Calculated properties

* tetragonal ordered Hf0.75Zr0.25O2 (P-4m2, #115): HSE06@PBE computed smallest direct gap 6.416 eV
* monoclinic Ge5Si9 (Cm, #8), shear strain of +2.4% between the [001] and [010] directions: GFN1-xTB (tight binding) (remark: doubtful: the gap is so narrow that the bands may be inverted) hole mass (harmonic mean over directions) 0.249 m_e
* trigonal ordered In0.5Al0.5P (P3m1, #156): HSE03 computed band gap 2.03 eV [measured: In0.5Al0.5P (alloy, F-43m): smallest direct gap 2.69 eV (film, 5 K)]
* orthorhombic GaCo3Nd3 (Cmcm, #63): PBE energy of formation -0.22 eV per atom
* zinc-blende niobium(III) nitride: PET-MAD-S 1.6 (machine-learned potential) energy relative to the WC type structure 479.8 meV/atom
* Pb3GeSe4, isolated sheet: HSE06@PBE (remark: doubtful) ionization potential 4.24 eV
* trigonal LaLi3PAs (P3m1, #156): AM05 mean electron mass 0.25 electron masses
* orthorhombic TiGeO4 (Cmmm, #65): vdW-DF-cx computed band gap 1.19 eV
* ZrAsBr, sheet, +2.4% uniaxial strain in its plane, at right angles to a shortest lattice vector: GLLB-SC computed band gap 2.72 eV
* elemental silicon-XII, external pressure of 5 GPa: PBE change in volume -5.425 %
* monoclinic ordered Sc0.5In0.5N (C2/m, #12): PET-OMAD-S (machine-learned potential) energy of formation -0.91 eV per atom
* fluorite-type SiO2 (Fm-3m): PBEsol static permittivity 35.1 [measured: SiO2 (amorphous): static permittivity 3.78 (298 K)]
* VAu4 (I4/m), -1.2% biaxial strain in the (110) plane: PBE volume 17.0 Å³ per atom
* rhombohedral Ti4TaC5 (R-3m, #166), +3% [0001] uniaxial strain: GFN1-xTB (tight binding) energy relative to the unstrained cell 9.053 meV/atom, uniaxial stress, positive in tension 10.53 GPa
* Pb2HfTiO6 (Fm-3m): PBE+U hole mass (harmonic mean over directions) 0.744 m_e, shear modulus (Hill average) 78.98 GPa, Young's modulus (Hill average) 204.3 GPa, elastic constant C11 289.9 GPa, elastic constant C12 101.8 GPa
* trigonal titanium(IV) oxide (P3221, #154): PBEsol static permittivity 8.1 [measured: TiO2 (rutile, P42/mnm): static permittivity 85 (microwave substrate)]
* orthorhombic ordered Cd0.8Hg0.2S (Imm2, #44): HSE06+D3(BJ) computed band gap 1.76 eV
* Co2Ni3Cu3 (P4mm), +1% biaxial strain in the (110) plane: EAM (force field) volume 11.4 Å³ per atom
* tetragonal LaOBiS2 (P4/nmm, #129): PBE+D3(BJ) (remark: doubtful) mean electronic relative permittivity 12.83, long-wavelength refractive index (mean over directions) 3.582
* TiMoAl4 (Amm2): LDA density of states within about 0.2 eV of the Fermi level 0.486 states/eV per atom
* HfSiO4 (Cmmm): PBEsol mean electron mass 0.50 electron masses
* tetragonal Al6CuPt2 (I4/mmm, #139), +1.5% biaxial (001) strain at constant perpendicular cell length: PBE density of states within about 0.2 eV of the Fermi level 0.376 states/eV per atom, energy relative to the unstrained cell 5.862 meV/atom, mean in-plane stress, positive in tension 3.515 GPa
* orthorhombic ZnSiH6 (Imma, #74): PBE density 1.737 g/cm³, mean distance to the nearest neighbour 1.621 Å, lattice constant a 6.357 Å, lattice constant b 6.415 Å, lattice constant c 9.330 Å, mean distance from the Si site to its 6 nearest neighbours 1.613 Å
* hexagonal Ru3LaSiSb (P-6m2, #187), +1.6% strain along [1-100], no Poisson relaxation: PBEsol density of states within about 0.2 eV of the Fermi level 0.821 states/eV per atom, energy relative to the unstrained cell 3.124 meV/atom, uniaxial stress, positive in tension 3.544 GPa